{"formula": "Bi-I", "xc": "LAK, Reuss's bound, as under hydrostatic pressure", "K_0 [GPa]": 17, "observed": "bulk modulus = 31.6 GPa"}
{"formula": "rock-salt TiN", "sg": "Fm-3m", "xc": "PBE0", "K_0 [GPa]": 316, "observed": "bulk modulus = 318 GPa (rock-salt)"}
{"formula": "sillenite Bi12SiO20", "xc": "optB88-vdW", "K_0 [GPa]": 62, "observed": "bulk modulus = 63 GPa (powder, synchrotron X-ray diffraction under pressure)"}
{"formula": "B1 ZrC", "xc": "RPBE", "K_0 [GPa]": 213, "observed": "bulk modulus = 214.2 GPa (NaCl type (B1), 298 K, porous sample, density 6.118 g/cm3)"}
{"formula": "pyrite-type PtSb2", "sg": "Pa-3, cubic", "xc": "r2SCANh", "K_0 [GPa]": 124}
{"formula": "BaV2O6·H2O", "sg": "P2_12_12_1, orthorhombic", "xc": "vdW-DF3-opt2, Reuss's bound, as under hydrostatic pressure", "K_0 [GPa]": 32}
{"formula": "Rh", "sg": "Fm-3m", "xc": "DFT-PBE", "K_0 [GPa]": 259, "observed": "bulk modulus = 267 GPa (polycrystal, 298 K)"}
{"formula": "2H-ZnS", "xc": "DFT-r2SCAN", "K_0 [GPa]": 78, "observed": "bulk modulus = 76 GPa (single crystal)"}
{"formula": "skutterudite RhAs3", "xc": "r2SCANh", "K_0 [GPa]": 134, "observed": "bulk modulus = 130 GPa (skutterudite)"}
{"formula": "AlSb", "sg": "F-43m", "xc": "r2SCAN+D4", "K_0 [GPa]": 57, "observed": "bulk modulus = 58.2 GPa (zincblende)"}
{"formula": "Re2P", "sg": "Pnma, orthorhombic", "xc": "r2SCAN+D4", "K_0 [GPa]": 323, "observed": "bulk modulus = 304 GPa (powder)"}
{"formula": "rock-salt YS", "sg": "Fm-3m, cubic", "xc": "vdW-DF3-opt2", "K_0 [GPa]": 103, "observed": "bulk modulus = 93 GPa (powder, high-pressure energy-dispersive XRD)"}